{"compound": "Tl3TeCl", "space_group": "No. 12", "method": "r2SCAN+rVV10", "E above hull [meV per atom]": 54, "cohesive energy E_c [eV per atom]": 2.81, "density ρ [g/cm³]": 7.85, "formation energy with SOC [eV per atom]": -0.572}
{"compound": "Ag3NbS4", "space_group": "P-43m", "method": "r2SCAN", "band gap E_g neglecting spin-orbit coupling (r2SCAN) [eV]": 1.86}
{"compound": "C2H9N2O5PTi", "space_group": "No. 14", "method": "r2SCAN+U+rVV10", "avg. Bader charge (N) [e]": -1.17, "avg. Bader charge (H) [e]": 0.29, "avg. Bader charge (Ti) [e]": 2.41, "avg. Bader charge (C) [e]": 0.33, "avg. Bader charge (P) [e]": 3.88, "avg. Bader charge (O) [e]": -1.44}
{"compound": "C24H34N2O12", "space_group": "No. 2", "method": "r2SCAN+rVV10", "C 2p orbital occupancy per atom": 2.6, "occupied C 2p band centre relative to the VBM [eV]": -5.18, "H 1s orbital occupancy per atom": 0.6, "occupied H 1s band centre relative to the VBM [eV]": -6.47, "O 2p orbital occupancy per atom": 4.7, "occupied O 2p band centre relative to the VBM [eV]": -4.37}
{"compound": "BeSnN2", "space_group": "Pna21", "system": "119Sn Mössbauer spectrum", "method": "r2SCAN", "Sn Mössbauer isomer shift with respect to CaSnO3 or SnO2 [mm/s]": 1.02, "QS(Sn) [mm/s]": 0.41, "electric field gradient (EFG) V_zz at tin nuclei [×10²¹ V/m²]": -4.80, "electric field gradient asymmetry η at the tin nucleus": 0.47}
{"compound": "MgMn2(PO4)2", "space_group": "No. 15", "method": "HSE06", "computed min. direct gap [eV]": 4.77}
{"compound": "Y4Ge2C", "space_group": "No. 64", "method": "HSE06", "computed energy band gap [eV]": 0.00}
{"compound": "Sr2ZrNbO6", "space_group": "Fm-3m", "method": "r2SCAN", "remark": "metallic, and in good metals electrons carry most of the heat", "B/G": 2.01, "longitudinal elastic wave velocity (v_l) [km s⁻¹]": 7.31, "transverse wave speed c_T [km s⁻¹]": 4.00, "Debye-averaged speed of sound [km s⁻¹]": 4.46, "T_D [K]": 555, "amorphous limit of the lattice thermal conductivity [W m-1 K-1]": 1.5}
{"compound": "LuPbH", "space_group": "No. 187", "method": "r2SCAN", "color coordinate L*": 77, "CIE 1976 a* coordinate": -2, "CIELAB b* (+ yellow, − blue)": -4, "CIELAB chroma C*": 4}
{"compound": "Bi5TiNbWO15", "space_group": "No. 5", "method": "r2SCAN", "E above hull [meV per atom]": 1, "cohesive energy E_c [eV per atom]": 5.23, "density ρ [g/cm³]": 8.55, "formation energy with SOC [eV per atom]": -1.943}
{"compound": "NiTiS2", "space_group": "No. 62", "method": "r2SCAN", "avg. Bader charge (Ni) [e]": 0.34, "avg. Bader charge (Ti) [e]": 1.70, "avg. Bader charge (S) [e]": -1.02}
{"compound": "YbPt2Si", "space_group": "Pnma", "method": "r2SCAN", "average volume per atom [Å³ per atom]": 17.2, "experiment": "volume = 16.80 Å³/atom (298 K, diffraction)"}
{"compound": "KEuPS4", "space_group": "Pnma", "method": "r2SCAN+rVV10", "S 3p orbital occupancy per atom": 4.6, "occupied S 3p band centre relative to the VBM [eV]": -4.39}
{"compound": "RaNb2Xe5F22", "space_group": "No. 69", "method": "r2SCAN", "Nb 4d orbital occupancy per atom": 2.2, "occupied Nb 4d band centre relative to the VBM [eV]": -4.16, "Xe 5p orbital occupancy per atom": 4.6, "occupied Xe 5p band centre relative to the VBM [eV]": -2.26, "F 2p orbital occupancy per atom": 5.5, "occupied F 2p band centre relative to the VBM [eV]": -2.54}
{"compound": "CaTmCuSe2S", "space_group": "No. 63", "method": "r2SCAN", "formation energy per atom [eV per atom]": -1.79}
{"compound": "HoPt2", "space_group": "Fd-3m", "method": "r2SCAN", "shear modulus [GPa]": 81.8, "E-modulus [GPa]": 214, "Poisson's ratio σ": 0.31, "density ρ [g/cm³]": 16.7, "inverse volume compressibility [GPa]": 184, "universal anisotropy index A^U": 0.30}